Simulation summary

[HSEsol] Ba3Cr2O8 (space group R-3m): a = 5.680 Å, c-axis lattice parameter = 21.100 Å; vs experimental value: a = 5.73, c = 21.368 Å (hexagonal (rhombohedral) high-temperature phase, 200 K, hexagonal setting, neutron powder diffraction)